Formula & Space group & Case & Method & Remark & Result & expt. \\
\hline
YLuSi2O7 & C2 & - & PBEsol & - & aggregate shear-wave velocity VS 3.489 km s⁻¹; Debye temperature from elastic constants 498.1 K & - \\
In₂Ga₃AlP₆ & Cm, monoclinic & 6 GPa & r²SCAN & - & volume per atom 19 Å^3/atom & - \\
ZrSi₇C₈ & P3m1, trigonal & - & r²SCAN & - & directional harmonic mean hole mass ⟨1/mh*⟩⁻¹ 0.332 m_e & - \\
Pd₃Te & Fm-3m, cubic & - & LDA & - & calculated band-gap energy 0.0 eV & Pd3Te (phase not stated): band gap = 0 eV (a metal, no gap) \\
La₂Pd₃IrSn₄ & P4mm, tetragonal & - & PBE & - & volume per atom 23 Å^3/atom & - \\
Sc4InN5 & Immm & - & PBEsol & doubtful & average electronic part of the relative permittivity 10.27; static refractive index n(0) averaged over directions 3.205 & - \\
GeSnBr₂I₂ & R3m, rhombohedral & +1.2% strain applied along the [1-100] axis & rev-vdW-DF2 & - & me* 0.36 m_e & - \\
AgCu₂In & F-43m, cubic & - & PBE & - & ΔHf 0.1 eV per atom & - \\
AlInN2 & R3m & +2% biaxial strain in the (0001) plane, other dimensions held & PBEsol & - & calculated minimum vertical band gap 0.757 eV & Al0.5In0.5N (alloy, wurtzite, P63mc): optical gap = 2.56 eV (film, sputtered on sapphire, degenerate n-type 10^20-10^21 cm-3, Burstein-Moss shifted) \\
Zn₂PbAs & Pm, monoclinic & - & PBE & - & average As-site bond length (7 nearest neighbors) 2.774 Å & - \\
BaSrTi₂O₆ & P4/mmm, tetragonal & - & AM05 & doubtful & directional harmonic mean hole mass ⟨1/mh*⟩⁻¹ 1.170 m_e & - \\
Fe₅B₂Si & I4/mcm, tetragonal & - & revTPSS & - & magnetic moment per atom 1.2 μB per atom & net moment = 1.13 μB/atom (at 5 K, from the magnetisation in 5 T, on a polycrystal) \\
ordered ZnSe₀.₄Te₀.₆ & I-4m2, tetragonal & - & RPBE & without LO-TO splitting & highest Γ-point phonon frequency 214 cm-1 & - \\
ordered Sn₀.₂₅Si₀.₇₅C & P3m1, trigonal & (0001)-plane biaxial strain: -1.5% & LAK & - & calculated band-gap energy 1.6 eV & - \\
SbVBi2I2 & P-6m2 & - & PBE+D3(BJ) & - & magnetic moment per atom 0.4 μB per atom & - \\
NaAgH₂O₂ & Pma2, orthorhombic & - & PBEsol & - & me* 0.65 m_e & - \\
Os & P63/mmc & - & PBEsol & without LO-TO splitting & highest Γ-point phonon frequency 223 cm-1 & - \\
AgIn & C2/m, monoclinic & (001)-plane biaxial strain: +1.5% & r2SCAN+SOC & doubtful & strain energy 2.602 meV atom⁻¹ & - \\
CoPdSi & P-62m, hexagonal & ferromagnetically ordered & r²SCAN & - & magnetic moment per atom 0.4 μB per atom & - \\
Nb3IrNi2 & Pmma & - & PBE & - & largest on-site spin moment 0.000 μ_B & - \\
AgSnF₆ & P-1, triclinic & (001) biaxial strain, ε∥ = +3%, ε⊥ = 0 & SevenNet-l3i5 (machine-learned potential) & doubtful: it relaxed to a cell whose proportions differ from the given one's by over 8% & strain energy 1.638 meV atom⁻¹; mean in-plane stress σ∥ (positive = tensile) 0.457 GPa & - \\
Ca₂AlTaO₆ & I4/m, tetragonal & 16 GPa & LDA & doubtful & directional harmonic mean hole mass ⟨1/mh*⟩⁻¹ 2.086 m_e & - \\
CdSnO₃ & C2/m, monoclinic & (001)-plane biaxial strain: -2.4% & PBEsol & - & strain energy 6.195 meV atom⁻¹; mean in-plane stress σ∥ (positive = tensile) -2.601 GPa & - \\
MgIn & Pm-3m, cubic & - & LDA & - & volume per atom 22 Å^3/atom & MgIn (P4/mmm): volume = 23.03 Å³/atom (diffraction) \\
MoAg & Cmmm & -0.8% biaxial strain in the (100) plane & r²SCAN & - & D(E) averaged from about 0.2 eV below to about 0.2 eV above EF 0.655 states/eV per atom; average band velocity magnitude at EF 5.977 10⁵ m/s; strain energy 0.429 meV atom⁻¹; mean in-plane stress σ∥ (positive = tensile) -0.456 GPa & - \\
LiReO₄ & Fd-3m, cubic & - & r²SCAN & - & directional harmonic mean hole mass ⟨1/mh*⟩⁻¹ 2.611 m_e; modulus of rigidity (Hill average) 11.88 GPa; Young's modulus (Voigt–Reuss–Hill average) 32.51 GPa; Poisson's ratio (Hill) 0.368; longitudinal sound velocity vl (polycrystalline) 3.301 km s⁻¹ & - \\
Al8P7As & Cm & - & LDA & - & calculated minimum vertical band gap 1.413 eV & - \\
NdPt₂Si₂ & I4/mmm, tetragonal & - & PBEsol & - & ΔHf -1.0 eV per atom & - \\
In4SbAlN6 & P3m1 & - & PBEsol & - & volume per atom 15 Å^3/atom & - \\
B1 BaSe & - & - & LDA & - & K0 45 GPa & bulk modulus = 43 GPa (high-pressure x-ray diffraction) \\
h-YFeO₃ & P6₃/mmc, hexagonal & (0001) biaxial strain, ε∥ = +4.5%, ε⊥ = 0 & PBEsol & not the ground state & magnetic moment per atom 0.9 μB per atom & - \\
In2GaAlO4 & P312 & - & PBEsol & - & volume per atom 12 Å^3/atom & - \\